Calculated properties

DFT-PBEsol run on Ga2AlPSb2 (P3m1), Zn substituting for Al, 1 in 4 finished: a-axis lattice constant = 4.146 angstrom, unit-cell parameter c = 10.35 angstrom, mean distance between the dopant and its 4 nearest neighbours = 2.564 angstrom, ΔV_atom/V_atom = -0.990 %
r2SCAN+rVV10 run on GeSb2Se2Te2 (R3m), As substituting for Se (3-fold site), 12.5% As finished: a-axis lattice constant = 4.096 angstrom, unit-cell parameter c = 40.68 angstrom, mean distance between the dopant and its 3 nearest neighbours = 2.760 angstrom, ΔV_atom/V_atom = -1.059 %
DFT-PBEsol run on MoFeGa (I4mm, No. 107) (remark: doubtful) finished: a-axis lattice constant = 2.822 angstrom, unit-cell parameter c = 9.679 angstrom, mass density = 9.541 g/cm³, mean nearest-neighbor separation = 2.483 angstrom, minimum atomic pair distance r_min = 2.459 angstrom
DFT-PBE run on HfAgGa2 (P4/mmm), Pt substituting for Ag, 12.5% Pt finished: a-axis lattice constant = 4.196 angstrom, unit-cell parameter c = 3.976 angstrom, mean distance between the dopant and its 12 nearest neighbours = 2.881 angstrom, ΔV_atom/V_atom = -0.519 %
DFT-PBEsol run on Zr2NbN3 (P-3m1, No. 164) finished: a-axis lattice constant = 3.181 angstrom, unit-cell parameter c = 7.753 angstrom, mass density = 7.759 g/cm³, mean nearest-neighbor separation = 2.237 angstrom, minimum atomic pair distance r_min = 2.217 angstrom
DFT (LDA) run on Co2NiSi6 (P-3m1, No. 164), Ge atom occupying a Si lattice site (next to 3 Co, 1 Ni and 6 Si), 4.17% Ge substitution finished: a-axis lattice constant = 3.747 angstrom, unit-cell parameter c = 9.236 angstrom, mean distance between the dopant and its 10 nearest neighbours = 2.534 angstrom, ΔV_atom/V_atom = 0.575 %
DFT-PBEsol run on rhombohedral germanium selenide finished: a-axis lattice constant = 3.915 angstrom, unit-cell parameter c = 9.840 angstrom, mass density = 5.781 g/cm³, mean nearest-neighbor separation = 2.665 angstrom, minimum atomic pair distance r_min = 2.665 angstrom; vs measured: c = 10.01 Å (powder XRD); GeSe (orthorhombic, Pnma): density = 5.6 g/cm³ (298 K)
DFT-PBEsol run on bismuth oxyselenide (I4/mmm, No. 139), Pb atom occupying a Bi lattice site, 5.56% Pb substitution finished: a-axis lattice constant = 3.875 angstrom, unit-cell parameter c = 12.22 angstrom, mean distance between the dopant and its 4 nearest neighbours = 2.440 angstrom, ΔV_atom/V_atom = 0.678 %
DFT-PBEsol run on ordered Ga0.5Al0.5Sb (Cm, No. 8) finished: a-axis lattice constant = 6.176 angstrom, unit-cell parameter b = 5.510 angstrom, unit-cell parameter c = 6.178 angstrom, mass density = 6.197 g/cm³, mean nearest-neighbor separation = 2.807 angstrom, lattice parameter β (conventional cell) = 119.9 deg
DFT-PBEsol run on hexagonal Pd2Ge (P-62m, No. 189) finished: a-axis lattice constant = 6.673 angstrom, unit-cell parameter c = 3.439 angstrom, mass density = 10.72 g/cm³, mean nearest-neighbor separation = 2.520 angstrom, minimum atomic pair distance r_min = 2.469 angstrom; vs measured: a = 6.712, c = 3.408 Å (Fe2P type), density = 10.69 g/cm³ (Fe2P type, X-ray density)
DFT-PBEsol run on CaNi4PbSi2 (P-6m2) finished: a-axis lattice constant = 3.898 angstrom, unit-cell parameter c = 9.427 angstrom
DFT-PBE run on C15 LaRu2 finished: a-axis lattice constant = 7.713 angstrom; vs measured: a = 7.763 Å (diffraction)